Al4GaN5 [R-3m, #166]
functional: PET-MAD-S 1.6 (machine-learned potential)
elastic constant C44: 160.2 GPa
Poisson's ratio (Hill average): 0.190
longitudinal speed of sound in a polycrystal: 10.09 km/s
transverse speed of sound in a polycrystal: 6.240 km/s
elastic Debye temperature: 1005 K

HgZn3S3Se [P3m1, #156]
functional: MACE-MPA-0 (machine-learned potential)
elastic constant C44: 21.41 GPa
Poisson's ratio (Hill average): 0.319
longitudinal speed of sound in a polycrystal: 4.193 km/s
transverse speed of sound in a polycrystal: 2.160 km/s
elastic Debye temperature: 254.2 K

Al2NP [P3m1, #156]
functional: PET-OMat-S (machine-learned potential)
elastic constant C44: 53.13 GPa

MgCoO2 [P3m1, #156]
functional: PET-OMat-S (machine-learned potential)
elastic constant C44: 33.64 GPa
Poisson's ratio (Hill average): 0.370
longitudinal speed of sound in a polycrystal: 6.521 km/s
transverse speed of sound in a polycrystal: 2.961 km/s
elastic Debye temperature: 431.0 K

PbSnSTe [P4/mmm, #123]
functional: PET-OMat-S (machine-learned potential)
elastic constant C44: 11.13 GPa
Poisson's ratio (Hill average): 0.294
longitudinal speed of sound in a polycrystal: 3.315 km/s
transverse speed of sound in a polycrystal: 1.792 km/s
elastic Debye temperature: 190.3 K

gallium arsenide (GaAs) [P4/mmm, #123]
functional: PBE
elastic constant C44: 4.08 GPa
Poisson's ratio (Hill average): 0.374
Vickers hardness (empirical estimate): 2.234 GPa
experimental value: GaAs (F-43m): Knoop hardness 750 kgf/mm² (50 g load); GaAs (sphalerite, F-43m): Poisson's ratio 0.29

Sc5Al2N7 [R-3m]
functional: MACE-MPA-0 (machine-learned potential)
elastic constant C44: 136.5 GPa
Poisson's ratio (Hill average): 0.222
longitudinal speed of sound in a polycrystal: 9.863 km/s
transverse speed of sound in a polycrystal: 5.896 km/s
elastic Debye temperature: 883.2 K

Pt [Fm-3m]
functional: WC
elastic constant C44: 73.87 GPa
experimental value: C44 73.4 GPa (single crystal, 300 K, inelastic X-ray scattering)

Pt2NiCu [P-6m2, #187]
functional: EAM (force field)
elastic constant C44: 34.94 GPa
Poisson's ratio (Hill average): 0.393
longitudinal speed of sound in a polycrystal: 3.848 km/s
transverse speed of sound in a polycrystal: 1.614 km/s
elastic Debye temperature: 233.4 K

Hg5Se4Te [I-4m2]
functional: PET-OMat-S (machine-learned potential)
elastic constant C44: 21.24 GPa
Poisson's ratio (Hill average): 0.335
longitudinal speed of sound in a polycrystal: 2.782 km/s
transverse speed of sound in a polycrystal: 1.387 km/s
elastic Debye temperature: 145.9 K

LaZn [Pm-3m, #221]
functional: LDA
elastic constant C44: 41.49 GPa
Poisson's ratio (Hill average): 0.299
longitudinal speed of sound in a polycrystal: 3.690 km/s
transverse speed of sound in a polycrystal: 1.974 km/s
elastic Debye temperature: 227.2 K

MoTiN2 [P-6m2, #187]
functional: PET-MAD-S 1.6 (machine-learned potential)
elastic constant C44: 169.0 GPa
Poisson's ratio (Hill average): 0.208
longitudinal speed of sound in a polycrystal: 7.918 km/s
transverse speed of sound in a polycrystal: 4.809 km/s
elastic Debye temperature: 744.0 K